* orthorhombic ordered Hf0.25Zr0.75Au2 (space group Immm): PET-OMAD-S (machine-learned potential) average volume per atom 18.1 Å3/atom
* PbTe (space group P42/mnm), on the lattice of HgTe: DFT-PBEsol lowest zone-centre optic mode frequency (negative when imaginary) -54.64 cm-1
* orthorhombic Al2SSe3Sn2 (space group Fmm2), -4.5% uniaxial strain along [010], other dimensions held: HISS calculated energy band gap 0.00 eV
* Al4PAs2Sb (space group P-4m2): DFT-r2SCAN ρ_calc 3.586 g/cm^3, mean nearest-neighbour (NN) spacing 2.467 Å, unit-cell parameter a 4.070 Å, lattice parameter c 11.48 Å, mean Al-site bond distance (CN = 4) 2.492 Å
* C54 titanium digermanide, -1% uniaxial strain along [001]: DFT-r2SCAN calculated energy band gap 0.00 eV; vs expt.: unstrained TiGe2 (Fddd): band gap = 0 eV (metallic, no gap)
* tetragonal AlCuHg2S4 (space group I-42m): MACE-MPA-0 (machine-learned potential) (remark: without LO-TO splitting) ω_max(Γ) 376 cm-1
* cinnabar CdTe (space group P3121): DFT-HSE06 calculated energy band gap 1.00 eV; vs expt.: CdTe (phase not stated): band gap = 1.44 eV (300 K, direct; zincblende and wurtzite not distinguished)
* B19 IrW, -0.75% biaxial strain in the (100) plane: DFT-r2SCAN maximum distance from Ir to its first-shell neighbors 2.808 Å, out-of-plane strain normal to (100) 0.463 %
* monoclinic Mg2NbO3 (space group C2/m): LAK (remark: doubtful: it includes the strain energy of another functional's geometry) formation energy -2.33 eV/atom
* cubic SnZnZr6 (space group Pm-3): DFT (LDA) calculated energy band gap 0.00 eV
* hexagonal LaMg3 (space group P6_3/mmc): DFT-r2SCAN DOS near E_F (about ±0.2 eV) 0.889 states/eV per atom
* alpha-stannous sulfide, -2% uniaxial strain along [001]: DFT-r2SCAN lowest zone-centre optic mode frequency (negative when imaginary) 37.55 cm-1, average κ_L at room temperature 2.583 W/m·K, isotopically pure lattice thermal conductivity κ_pure at room temperature, averaged over x, y and z 2.644 W/m·K; vs expt.: unstrained SnS (Pnma): thermal conductivity = 1.23 W/(m K) (polycrystal, 295 K, less the electrons' part, laser flash)